Computed values

Compound & Symmetry & Functional & Remark & Result & experiment \\
\hline
α-Dy$_2$S$_3$ & - & r2SCAN meta-GGA & - & V/N 21.5 Å3/atom & volume 21.38 Å³/atom (diffraction) \\
Al6 Ga2 P6 S3 & No. 36 & r²SCANh & without LO-TO splitting & highest phonon wavenumber at q = 0 (without LO–TO splitting) 536 cm⁻¹ & - \\
Mg2HfB6 & Cmmm & DFT (PBEsol) & - & bulk modulus B 187 GPa & - \\
Ca1 Hg1 O2 & No. 166 & r²SCAN0 & - & calculated smallest valence-to-conduction band separation at the same k-point 5.25 eV; ρ 6.63 g/cm^3; energy above the convex hull of competing phases -110 meV atom⁻¹ & - \\